Computed values

[DFT-r2SCAN] monoclinic Ni₄Pt₅(11-2) surface [C2/m, monoclinic]: surface energy σ = 1.84 J m-2
[DFT-r2SCAN] orthorhombic YMnSi [Pnma, orthorhombic]: maximum on-site magnetic moment = 3.66 μB, magnetic polarization J = 0.00 T, absolute spin polarisation at the Fermi level = 0.00 %, energy of the lowest non-ferromagnetic order relative to the ferromagnetic state = -116 meV per magnetic atom
[DFT-r2SCAN] PtAu2 [P-3m1]: theoretical density = 19.56 g/cm3, E_hull (compound itself excluded from the hull) = 12 meV/atom, energy of cohesion = 4.16 eV/atom, electronic DOS g(E_F) = 0.41 per eV per atom
[r2SCAN+rVV10] cubic Y₂PdSn [Fm-3m, cubic]: net spin moment = 0.00 Bohr magnetons per atom
[DFT-r2SCAN] Ta2Si [I4/mcm], (310) surface: surface energy σ = 3.08 J m-2
[r2SCAN+rVV10] orthorhombic TlGeS₂ [Pnma, orthorhombic]: cell volume per atom = 25.4 Å3/atom; vs observed: volume 25.56 Å³/atom (diffraction)
[DFT-r2SCAN] cubic Ba₂InOsO₆ [Fm-3m, cubic]: net spin moment = 0.00 Bohr magnetons per atom
[r2SCAN+rVV10] orthorhombic Cd₂SnO₄: cell volume per atom = 12.6 Å3/atom; vs observed: volume 12.51 Å³/atom (diffraction)
[DFT-r2SCAN] Ca4AsBr5 [C2/m]: compression modulus = 22 GPa
[r2SCAN+rVV10] tetragonal Cu₂HgBr₄ [I-42m, tetragonal]: rigidity modulus = 6 GPa, Young's modulus of elasticity = 17 GPa
[DFT-r2SCAN] orthorhombic ordered Zr₀.₇₅Ti₀.₂₅O₂ [Fmm2, orthorhombic]: theoretical density = 5.62 g/cm3, energy of cohesion = 7.32 eV/atom
[r2SCAN+U] rhombohedral Mn₂Fe₃W(PO₄)₆ [R3, rhombohedral]: maximum on-site magnetic moment = 4.33 μB, magnetic polarization J = 0.10 T, energy of the lowest non-ferromagnetic order relative to the ferromagnetic state = -17 meV per magnetic atom